Computed values

Compound; Space group; Case; Functional; Remark; Result; measured
rock salt germanium selenide; Fm-3m, cubic; -; LDA; -; "polycrystalline P-wave velocity 4.809 km/s; isotropic aggregate V_S 2.896 km/s; θ_D from the mean sound velocity 340.6 K"; -
LiI; Fm-3m; at 4 GPa; PBEsol; -; "average high-frequency dielectric constant 4.766; n_∞ (orientational average) 2.183; linear birefringence (e-ray index minus o-ray index) 0.000"; LiI (Fm-3m) at ambient pressure: electronic permittivity 3.8, refractive index 1.955 (at 589.3 nm)
Ru4Ge3Si; R3; -; PET-MAD-S 1.6 (machine-learned potential); -; "polycrystalline shear modulus in the Voigt-Reuss-Hill approximation 68.08 GPa; VRH Young's modulus 178.2 GPa; second-order elastic constant C11 263.3 GPa; second-order elastic constant C12 109.3 GPa; second-order elastic constant C13 90.57 GPa; second-order elastic constant C33 287.1 GPa"; -
EuHfCu7 intermetallic; C2/m, monoclinic; -; PBE+U; -; largest on-site spin moment 6.710 μB; -
SiGe; P63/mmc; -; LDA; -; "density of states within about 0.2 eV of the Fermi energy 0.355 states/eV per atom; average Fermi velocity 11.28 10⁵ m/s; polycrystalline shear modulus in the Voigt-Reuss-Hill approximation 32.09 GPa; VRH Young's modulus 85.45 GPa; ΔE relative to P-3m1 322.4 meV atom⁻¹"; -
HfFeCoNi intermetallic; P4mm, tetragonal; -; MACE-MPA-0 (machine-learned potential); without LO-TO splitting; top zone-centre optical mode 205 cm⁻¹; -
boron nitride; P-6m2, hexagonal; under biaxial strain of +3% in the (0001) plane; LDA; -; calculated E_gap 4.0 eV; unstrained BN (P-6m2): optical gap 6.04 eV (deep-UV cryogenic micro-photoluminescence of the exciton)
CuIn2 intermetallic; P-3m1, trigonal; -; PBEsol; -; volume per atom 20 Å³/atom; -